Simulation summary

When Ti2TaMoSi4 [Pmm2] is calculated with SevenNet-l3i5 (machine-learned potential), the frequency of the lowest Γ-point optical mode (negative values denote imaginary frequencies) is 66.96 cm-1.

We ran PBE on BiVO3 [P4mm] (on the lattice of BiNiO3) (remark: doubtful) and found that its largest on-site spin moment is 1.247 Bohr magnetons.

When boron nitride (BN) [P-6m2] (+1% biaxial strain parallel to (0001)) is calculated with GW (G0W0@PBEsol), the computed electronic band gap is 5.87 eV. Experimentally, unstrained BN (P-6m2) has an optical gap of 6.04 eV (deep-UV cryogenic micro-photoluminescence of the exciton).

We ran PET-MAD-S 1.6 (machine-learned potential) on Cd2ZnTe3 [Imm2] ((010) plane strained biaxially by -3%, remaining dimensions unchanged) and found that its frequency of the lowest Γ-point optical mode (negative values denote imaginary frequencies) is 33.40 cm-1.

We ran PBEsol0 on Hf2Zr2SnO10 [R-3m] and found that its computed minimum direct band gap is 5.499 eV.

When face-centered cubic titanium is calculated with PBE, the elastic modulus C44 is 57.17 GPa, the isotropic Poisson ratio (VRH) is 0.357, the polycrystalline P-wave velocity is 5.856 km/s, the transverse wave speed cT in a polycrystalline solid is 2.759 km/s and the θD from elastic constants is 356.7 K. When Ti (P63/mmc) is measured, the Poisson's ratio is 0.34 (>99% pure) and the longitudinal speed of sound is 6130 m/s (293 K). When Ti (hcp, P63/mmc) is measured, the transverse speed of sound is 3092 m/s, or 3.092 km/s (polycrystal) and the Debye temperature is 425 K (calorimetric, low-temperature limit, critically evaluated).

We ran PBEsol on ordered ZnS0.5Se0.5 [P3m1] (+2% biaxial strain parallel to (0001)) and found that its directional harmonic mean hole mass ⟨1/mh*⟩⁻¹ is 0.331 m0, its E_strain is 6.052 meV/atom and its average in-plane normal stress (+ tensile, − compressive) is 2.725 GPa.

We ran PBE on SnWO5 [Pmma] (-2.4% biaxial strain parallel to (001)) and found that its electronic density of states near the Fermi level (within about 0.4 eV) is 0.130 states/eV per atom.